DFT results

At the r2SCAN level, Nb7B4C4 (Immm) shows a volume per atom of 10.9 Å^3/atom. Experimentally, Nb7B4C4 (Immm) has a volume of 10.91 Å³/atom (diffraction).
According to r2SCAN+U, Zn2CoSiO5 (C2/m) has a bulk modulus B0 of 121 GPa.
At the r2SCAN+D4 level, Pt3Se4 (C2/m) shows a net spin moment of 0.00 μB/atom.
According to r2SCAN, Y3MnCo8 (R-3m) has an a* − b* of -0.4.
At the r2SCAN level, Pb4Os6O19 (I23) shows a photon-energy span of the hyperbolic band of 0.00 eV, a metric chroma (C*) of 9, a CIE 1976 lightness (L*) of 61, an a* value of 8, a CIELAB b* of 4 and a minimum principal-axis plasma energy ħω_p,min of 0.49 eV.
According to r2SCAN, the (211) surface of CaPd2O4 (I41/a) has a WF of 4.94 eV.
According to r2SCAN, VPd12 (Im-3) has a calculated density of 11.15 g/cc, an energy relative to competing phases of 78 meV per atom, a cohesion energy of 4.18 eV/atom and a DOS at the Fermi level of 1.18 per eV per atom.
At the HSE06 level, CsNO3 (Pmmn) shows a calculated electronic band gap of 5.23 eV.